{"formula": "Mo1 Re3 S4 Te4", "sg": "R3m", "case": "Bi on the Te site (Bi_Te) (next to 3 Re), 1-in-8 replacement", "xc": "PBE", "substitution energy [eV]": 0.68}
{"formula": "Hf3 N5 Zr2", "sg": "C2/m", "case": "W on the Zr site (W_Zr), 1-in-6 replacement", "xc": "r²SCAN", "density of electronic states g(E) within roughly 0.4 eV on either side of the Fermi level [states/eV per atom]": 0.295}
{"formula": "Mo2 O9 W1", "sg": "Cmmm", "xc": "r²SCAN", "highest Gamma-point phonon wavenumber of the calculated cell [cm⁻¹]": 958.7}
{"formula": "Y2ScInN4", "sg": "Cm", "xc": "PBE", "minimum atomic pair distance r_min [angstrom]": 2.236}
{"formula": "Ga2TeS", "case": "sheet", "xc": "r²SCAN", "mixing energy relative to isostructural GaS and GaTe sheets [meV atom⁻¹]": 33.55}
{"formula": "Mg3 O5 Zn2", "sg": "I4/mmm", "case": "neutral vacancy on the Zn sublattice (V_Zn), relative to the pure elements, supercell of 50 atoms", "xc": "r²SCAN", "ΔE_f [eV]": 4.80}
{"formula": "(11-20) Al2 Cu1 Ni1 Pt1 surface", "sg": "P3m1", "case": "8.1 Å slab", "xc": "PBEsol", "mean distance to the closest neighbouring atom [angstrom]": 2.429, "slab thickness d between the centres of the outermost atoms [angstrom]": 6.207, "minimum atomic pair distance r_min [angstrom]": 2.369}
{"formula": "W2Re", "sg": "Fmmm", "case": "(001) surface, 6.6 Å film", "xc": "PBEsol", "vacuum work function [eV]": 4.94}
{"formula": "Mo3 S5 Se1", "sg": "Cm", "case": "nanosheet, number of layers: 1", "xc": "PET-OMat-S+D3(BJ) (machine-learned potential)", "energy of cleavage [J m-2]": 0.50}
{"formula": "3R-MoSe2", "sg": "R3m", "xc": "PBE", "computed energy band gap [eV]": 0.86, "experiment": "MoSe2 (R3m): optical gap = 1.54 eV (nanostructure, 1 layer, photoluminescence)"}
{"formula": "rhombohedral Sb2Se3", "sg": "R-3m", "case": "sheet, 3 layers", "xc": "r²SCAN+D3(BJ)", "mean distance to the closest neighbouring atom [angstrom]": 2.827, "thickness t measured between outermost atomic centres [angstrom]": 26.16, "mean interlayer d-spacing [angstrom]": 9.656}
{"formula": "ZrSnS3Se", "sg": "P3m1", "xc": "PBE0", "computed widest gap in the density of states around E_F [eV]": 2.157, "computed occupied-unoccupied gap [eV]": 2.157}
{"formula": "As1 Ba1 Li2 Mg1 O8 P1", "sg": "P3", "xc": "PBEsol", "formation energy per atom [eV/atom]": -2.43}
{"formula": "(100) B8 Cr1 Mn1 surface", "sg": "C2/m", "case": "10.8 Å slab", "xc": "BLYP", "remark": "doubtful: it includes the strain energy of another functional's geometry", "specific surface energy [J m-2]": 2.98}
{"formula": "Br2 Co1 Cr1 S2", "case": "nanosheet", "xc": "PBEsol", "CBM depth below vacuum [eV]": 5.69}
{"formula": "MnCoSb6", "sg": "C2/m", "case": "neutral Mn vacancy, 32-atom cell", "xc": "PBEsol", "avg. 1NN radial relaxation around the defect (+ outward, − inward) [angstrom]": -0.056, "largest displacement of a host atom [angstrom]": 0.068}
{"formula": "Ge1 N4 Si2", "sg": "Pm", "case": "neutral vacancy on the N sublattice (V_N) (site 5 of 8), 28 atoms per supercell", "xc": "PBE", "computed widest gap in the density of states around E_F [eV]": 1.393, "computed occupied-unoccupied gap [eV]": 0.000}
{"formula": "(11-20) S1 Se1 Ti2 surface", "sg": "P-6m2", "case": "9.8 Å slab", "xc": "vdW-DF-cx", "vacuum work function [eV]": 3.59}
{"formula": "Cd1 O2 Zn1", "sg": "Pmc2_1", "xc": "PBE", "unit cell dimension a [angstrom]": 3.440, "b [angstrom]": 6.071, "c-axis length [angstrom]": 5.579, "mass per unit volume [g cm⁻³]": 5.979, "mean distance to the closest neighbouring atom [angstrom]": 2.057, "minimum atomic pair distance r_min [angstrom]": 1.992}
{"formula": "I4 Li3 Na1", "sg": "Pm-3m", "xc": "PBE", "conduction-band effective mass [m₀]": 0.30}
{"formula": "Fe", "sg": "I4/mmm", "case": "neutral H interstitial, 32-atom cell", "xc": "PBE", "largest displacement of a host atom [angstrom]": 0.057}
{"formula": "delta-GaSe", "sg": "P6_3mc", "case": "nanosheet, 2 ML", "xc": "SCAN", "CBM depth below vacuum [eV]": 3.86, "experiment": "GaSe (phase not stated): electron affinity = 3.35 eV"}
{"formula": "stishovite (SiO2)", "sg": "P4_2/mnm", "case": "(101) facet, 4.5 Å slab", "xc": "PBEsol", "specific surface energy [J m-2]": 1.17, "experiment": "SiO2 (phase not stated): mean surface energy = 0.287 J/m²"}
{"formula": "WMoN", "sg": "I41md", "xc": "PBEsol", "average volume per atom [Å³ per atom]": 11.9}
{"formula": "(111) Mo surface", "sg": "Im-3m", "case": "4.5 Å slab", "xc": "PET-OMat-S (machine-learned potential)", "specific surface energy [J m-2]": 2.96, "experiment": "Mo (Im-3m): mean surface energy = 1.96 J/m² (at melting point)"}
{"formula": "CuAu-ordered InGaSb2", "sg": "P-4m2", "case": "neutral Li interstitial (Li_i), 32 atoms per supercell", "xc": "PBEsol", "computed occupied-unoccupied gap [eV]": 0.000}
{"formula": "Mn3 Sn1", "case": "(0001)-oriented film, thickness ~8 Å, Fe replacing the outermost Mn atoms", "xc": "vdW-DF-C09", "net spin moment [μB/atom]": 1.35}
{"formula": "(10-10) wurtzite ZnSe surface", "case": "14.0 Å slab", "xc": "r²SCAN", "CBM depth below vacuum [eV]": 3.78, "experiment": "ZnSe (F-43m): electron affinity = 4.09 eV (300 K)"}
{"formula": "Co3NiFe4", "sg": "Im-3m", "xc": "PBE", "unit cell dimension a [angstrom]": 5.694}
{"formula": "(110) fct CoPt surface", "case": "9.5 Å slab", "xc": "PBE", "specific surface energy [J m-2]": 2.17}
{"formula": "(11-20) C2 Pd1 Rb2 surface", "sg": "P-3m1", "case": "10.7 Å slab", "xc": "HSE06@PBE", "ionization energy [eV]": 3.20}
{"formula": "Fe4 Hf1 Mn1 O8", "sg": "F-43m", "xc": "r²SCAN", "remark": "not the ground state", "computed energy band gap [eV]": 0.00}